First-principles data

r²SCAN run on CuPt-ordered InP₀.₅As₀.₅, +1% uniaxial strain along [0001], other dimensions held finished: E_strain = 0.976 meV/atom, uniaxial tensile stress (negative in compression) = 1.164 GPa
LDA run on TaWSSe₃ (#156), +2.25% biaxial strain in the (0001) plane, other dimensions held finished: electronic density of states near the Fermi level (within about 0.2 eV) = 0.443 states/eV per atom
LDA run on ordered Ge₀.₁₂₅Si₀.₈₇₅C (#156) finished: length of lattice vector a = 3.085 Å, unit-cell edge length c = 20.18 Å, density ρ = 3.647 g cm⁻³, avg. NN distance r_NN = 1.883 Å
PBE run on Ba₂ZrSnO₆ (#225), +2% biaxial strain in the (001) plane finished: density ρ = 6.289 g cm⁻³, avg. NN distance r_NN = 2.286 Å, smallest first-neighbour distance of zirconium = 2.087 Å, longest center-to-vertex distance in the Zr coordination polyhedron = 2.145 Å, out-of-plane strain ε_⊥ for the (001) orientation = -1.169 %
GFN1-xTB (tight binding) run on PbSi₇ (#121) finished: volume per atom = 23.9 Å3/atom
PBEsol run on CoNi₃Si₈ (#65), +4.5% shear strain between [100] and [001] finished: electronic density of states near the Fermi level (within about 0.4 eV) = 0.198 states/eV per atom, E_strain = 3.974 meV/atom, σ_shear = 2.114 GPa
HSE06 run on ordered Sn₀.₅Ge₀.₅Se, two-dimensional structure (remark: doubtful) finished: CBM depth below vacuum = 3.54 eV
HSE06@PBE run on In₂AlGaO₆ (#8), +1.6% biaxial strain in the (001) plane, other dimensions held finished: calculated min. direct gap = 3.354 eV
RPBE run on L10 NiPt (#123) finished: electronic density of states near the Fermi level (within about 0.2 eV) = 1.461 states/eV per atom, avg. Fermi velocity v_F = 3.251 10⁵ m/s, spin polarization near the Fermi level = -63.53 %, largest atomic spin magnetic moment = 0.789 Bohr magnetons; vs expt.: Ni0.5Pt0.5 (alloy, Fm-3m): ordered moment = 0.28 μB (for Ni, magnetic diffuse neutron scattering)
r²SCAN run on tetragonal BaTiO₃, +1.6% biaxial strain in the (110) plane, other dimensions held (remark: doubtful) finished: smallest first-neighbour distance of oxygen = 1.824 Å, longest center-to-vertex distance in the O coordination polyhedron = 2.323 Å
LDA (VWN) run on Hf₅ZrN₆ (#187) finished: calculated band-gap energy = 0.00 eV
PET-MAD-S 1.6 (machine-learned potential) run on LaCu₄Al₈ (#139) finished: volume per atom = 15.5 Å3/atom
LDA run on SnZn₂PSb (#99) finished: volume per atom = 23.1 Å3/atom
r²SCAN run on MnCd (Pm-3m) (remark: not the ground state) finished: magnetic moment per atom = 2.06 μB/atom
LDA run on ZrVS4 (P-6m2), +0.5% biaxial strain in the (0001) plane finished: electronic density of states near the Fermi level (within about 0.2 eV) = 0.481 states/eV per atom, spin polarization near the Fermi level = -43.29 %, largest atomic spin magnetic moment = 0.494 Bohr magnetons
PBE+D3 run on La₂AgCuSi₂ (#187), +1.6% uniaxial strain along [0001] finished: volume per atom = 22.4 Å3/atom
PET-OMAD-S (machine-learned potential) run on In3Ga2N5 (R3m) finished: ΔH_f = -0.18 eV/atom
PBE run on NaCaAsO₄ (#62), +4.5% biaxial strain in the (001) plane, other dimensions held finished: avg. NN distance r_NN = 1.935 Å, smallest first-neighbour distance of oxygen = 1.710 Å, longest center-to-vertex distance in the O coordination polyhedron = 1.738 Å
r2SCAN+rVV10 run on RuCu (P3m1) (remark: doubtful: it includes the strain energy of another functional's geometry) finished: ΔH_f = 0.25 eV/atom
r²SCAN run on InS (#194) finished: density ρ = 5.419 g cm⁻³, avg. NN distance r_NN = 2.832 Å, length of lattice vector a = 3.842 Å, unit-cell edge length c = 7.042 Å, average of the 6 shortest interatomic distances from the S site = 2.832 Å; vs expt.: InS (Pnnm): density = 5.18 g/cm³
LDA run on HfNiGe₂Si₂ (#5), at 5 GPa finished: volume per atom = 14.3 Å3/atom
WC run on ordered Cd₀.₅Zn₀.₅Se (#156) finished: volume per atom = 25.1 Å3/atom
PBE run on ordered Si₀.₅Ge₀.₅ (#156), -1.5% uniaxial strain along [1-100], other dimensions held finished: E_strain = 2.483 meV/atom, uniaxial tensile stress (negative in compression) = -2.409 GPa
PBEsol run on RbAgO (#129), on the lattice of RbKO (remark: doubtful) finished: directional harmonic mean hole mass ⟨1/m_h*⟩⁻¹ = 2.863 m_e
BLYP run on GeC3O8 (C2), on the lattice of SiC3O8 finished: calculated min. direct gap = 4.452 eV
PBE run on V6PtSi (Pm-3), -1.5% biaxial strain in the (001) plane finished: E_strain = 7.559 meV/atom, average in-plane stress (σ_xx + σ_yy)/2 (tensile > 0) = -6.152 GPa
PBEsol run on RbY₂CuS₄ (#63), on the lattice of KY2CuS4 finished: avg. NN distance r_NN = 2.548 Å, average of the 6 shortest interatomic distances from the Rb site = 3.175 Å
MACE-MPA-0+D3(BJ) (machine-learned potential) run on YScAl₂O₆ (#164) finished: volume per atom = 11.1 Å3/atom
r2SCAN+rVV10 run on Ba₂BiTaO₆ (#12) (remark: doubtful) finished: directional harmonic mean hole mass ⟨1/m_h*⟩⁻¹ = 0.426 m_e
MACE-MPA-0 (machine-learned potential) run on Fe₂RhPtB₄ (#6) finished: arithmetic mean of the Voigt and Reuss shear moduli = 65.03 GPa, aggregate Young's modulus Y (VRH) = 178.1 GPa
PBEsol run on HfZrTiO₆ (#156) finished: volume per atom = 10.2 Å3/atom
PBEsol run on TiSiC₂ (#186), -2% biaxial strain in the (0001) plane finished: m_e* = 0.33 m_e